layered hexagonal aluminium nitride by PBEsol -> transverse wave speed c_T in a polycrystalline solid 5.963 km/s, Debye temperature (elastic) 922.8 K [experimental value: AlN (P63mc): transverse speed of sound 6.396 km/s (single crystal, average of measured single-crystal elastic constants); AlN (wurtzite, P63mc): Debye temperature 962 K (for T < 300 K)]
InSn (space group P63/mmc), +1% biaxial strain in the (11-20) plane by PBE+D3(BJ) -> atomic volume 29.3 Å^3/atom
Co₂Al₃ (space group R3̄m) by EAM (force field) (remark: doubtful: it relaxed to a cell whose proportions differ from the given one's by over 8%; without LO-TO splitting) -> highest Γ-point phonon frequency 303 1/cm
Sr₂Hf₂O₅Te (space group I422) by r²SCAN -> hole eff. mass (directional harmonic avg.) 0.384 m_e
CrTi₂ZrN₄ (space group P2/m) by PET-OMat-S (machine-learned potential) -> bulk elastic modulus 250 GPa
Mg₃SeTe₂ (space group P3m1) by PBEsol -> conduction-band effective mass 0.19 m_e
zinc blende gallium(III) nitride (space group F4̄3m), +1.5% uniaxial strain along [111] by MACE-MPA-0 (machine-learned potential) -> strain energy 2.792 meV per atom, uniaxial stress (tension positive) 5.118 GPa
Li₂PbSbBi (space group P4mm) by LDA (VWN) -> DOS near E_F (about ±0.2 eV) 0.436 states/eV per atom
PdRu3Ge4 (space group Pm) by PBEsol -> atomic volume 14.8 Å^3/atom
Pb2SeSO6 (space group Pm), +2% biaxial strain in the (010) plane by PBEsol -> maximum distance from Pb to its first-shell neighbors 2.998 Å, perpendicular strain ε_⊥ along the (010) normal -1.223 %
rhombohedral barium titanium oxide, -0.8% biaxial strain in the (0001) plane by PBE -> perpendicular strain ε_⊥ along the (0001) normal 0.224 %
LaH3 (space group Fm-3m) by r²SCAN -> unit-cell edge length a 5.564 Å, theoretical density 5.472 g/cm^3, mean NN distance 2.409 Å [experimental value: a = 5.604 Å (face-centred cubic), density 5.28 g/cm³ (fcc)]